Simulation summary

[DFT-r2SCAN] Ba₂Ga₃Si (space group P6̄m2): a-axis length = 4.328 Å, unit-cell parameter c = 10.30 Å, density = 5.090 g/cm³, average distance from each atom to its closest neighbor = 2.859 Å
[DFT-r2SCAN] Hf₃Al₂B₄ (space group R32), uniaxial [11̄00] strain of -1.6%: a-axis length = 5.928 Å, unit-cell parameter c = 10.81 Å, density = 9.482 g/cm³, average distance from each atom to its closest neighbor = 2.094 Å, shortest bond length from B to its first coordination sphere = 1.771 Å, largest B–ligand distance in the first coordination shell = 1.781 Å
[r²SCAN+D3(BJ)] Sn₂PtS₃Se₃ (space group P3m1): a-axis length = 3.702 Å, unit-cell parameter c = 17.44 Å, density = 6.141 g/cm³, average distance from each atom to its closest neighbor = 2.562 Å, shortest bond length from S to its first coordination sphere = 2.436 Å, largest S–ligand distance in the first coordination shell = 2.585 Å
[DFT-r2SCAN] monoclinic AlNbO₄, (001) in-plane biaxial strain of -2%: a-axis length = 11.89 Å, lattice constant b = 3.691 Å, unit-cell parameter c = 6.558 Å, density = 4.449 g/cm³, average distance from each atom to its closest neighbor = 1.834 Å, shortest bond length from O to its first coordination sphere = 1.793 Å [expt.: AlNbO4 (C2/m): a = 12.156, b = 3.735, c = 6.489 Å (X-ray powder diffraction, on the paper's own axes)]
[DFT-r2SCAN] PbZn₃Se₂Te₂ (space group Amm2): a-axis length = 4.199 Å, lattice constant b = 9.626 Å, unit-cell parameter c = 11.15 Å, density = 6.014 g/cm³, average distance from each atom to its closest neighbor = 2.571 Å
[DFT-r2SCAN] YHf₂Rh₃ (space group P4/mmm): a-axis length = 3.243 Å, unit-cell parameter c = 10.44 Å, density = 11.41 g/cm³, average distance from each atom to its closest neighbor = 2.802 Å
[r²SCAN+rVV10] Sn₂BiSbTe₅ (space group R3m): a-axis length = 4.363 Å, unit-cell parameter c = 55.01 Å, density = 6.625 g/cm³, average distance from each atom to its closest neighbor = 3.032 Å
[HSE06+D3] O (space group P42/mnm), at 1.5 GPa (remark: doubtful: two programs disagree under rVV10): a-axis length = 4.326 Å, average distance from each atom to its closest neighbor = 1.208 Å, shortest bond length from O to its first coordination sphere = 1.208 Å, largest O–ligand distance in the first coordination shell = 1.208 Å, ΔV/V = -17.88 %
[DFT-r2SCAN] SnGeSi (space group P3m1), (0001) in-plane biaxial strain of -1%: a-axis length = 4.132 Å, unit-cell parameter c = 10.27 Å, density = 4.798 g/cm³, average distance from each atom to its closest neighbor = 2.484 Å, shortest bond length from Si to its first coordination sphere = 2.346 Å, largest Si–ligand distance in the first coordination shell = 2.559 Å
[DFT-r2SCAN] Sc₂SbTe (space group R3m): a-axis length = 4.086 Å, unit-cell parameter c = 21.38 Å, density = 5.465 g/cm³, average distance from each atom to its closest neighbor = 2.911 Å
[DFT-r2SCAN] Ru₂B₃ (space group P6₃/mmc): a-axis length = 2.909 Å, unit-cell parameter c = 12.76 Å, density = 8.328 g/cm³, average distance from each atom to its closest neighbor = 2.051 Å [expt.: a = 2.905, c = 12.81 Å (hexagonal), density = 8.32 g/cm³ (hexagonal, theoretical density from lattice)]
[DFT-r2SCAN] NaInS₂ (space group C2): a-axis length = 6.367 Å, lattice constant b = 4.361 Å, unit-cell parameter c = 6.779 Å, density = 3.642 g/cm³, average distance from each atom to its closest neighbor = 2.571 Å, lattice parameter β (conventional cell) = 102.0 °